| compound | space group | system | observed | method | remark | result |
|---|---|---|---|---|---|---|
| calcium titanium manganese oxide Ca₂TiMnO₆ | Fm-3m | same cell size and shape as Sr₂TiMnO₆ | - | PBE+U | - | total magnetic moment per atom 0.30 μB per atom |
| ordered AlSe₀.₅S₀.₅ | - | ultrathin sheet, same cell size and shape as Ga₂SeS | - | WC | - | electron affinity 4.08 eV |
| Se5 Te1 | C2 | (010) plane strained biaxially by +3% | - | r2SCAN+D3(BJ) | - | m_e* 0.09 m₀ |
| RbF | Pm-3m | - | RbF (Fm-3m): band gap = 10.3 eV | PBE0 | - | calculated min. direct gap 8.672 eV |
| cesium sodium copper telluride CsNa₂CuTe₂ | P4mm | - | - | DFT-r2SCAN | - | V/N 37.5 Å^3/atom |
| CoNiGeSi | Pmm2 | -3% biaxial strain in the (100) plane, other dimensions held | - | rev-vdW-DF2 | doubtful: it relaxed to a cell whose proportions differ from the given one's by over 8% | mean density of states in a window of roughly ±0.2 eV centred on E_F 0.552 states/eV per atom; Fermi velocity averaged over the Fermi surface 3.102 10⁵ m/s; energy difference ΔE with respect to the unstrained lattice 27.95 meV per atom; ⟨σ_∥⟩ (tension positive) -13.14 GPa |
| ordered MgSn₀.₅Ge₀.₅O₂ | Cm | uniaxial strain ∥ [100]: -2% | - | rev-vdW-DF2 | - | energy difference ΔE with respect to the unstrained lattice 2.516 meV per atom; axial stress under uniaxial loading (tensile positive) -2.937 GPa |
| Li₂NaBi intermetallic | Fm-3m | - | - | DFT-PBE | - | wavenumber of the lowest-lying optical phonon at the Brillouin zone centre (negative if imaginary) 121.8 1/cm |
| InGa2Al2Sb5 | Imm2 | - | - | DFT-PBEsol | - | wavenumber of the lowest-lying optical phonon at the Brillouin zone centre (negative if imaginary) 37.99 1/cm |
| manganese aluminum | Pm-3m | - | - | DFT-PBE | not the ground state; doubtful | mean density of states in a window of roughly ±0.4 eV centred on E_F 1.714 states/eV per atom |
| Mn₈RuZn₇Bi₈ intermetallic | Fm-3m | - | - | DFT-PBE | - | largest atomic spin magnetic moment 3.310 μ_B |
| Ga4Te2SeS | P3m1 | P3m1 order with 12% unlike pairs | - | revPBE+D3 | - | calculated electronic band gap 0.41 eV |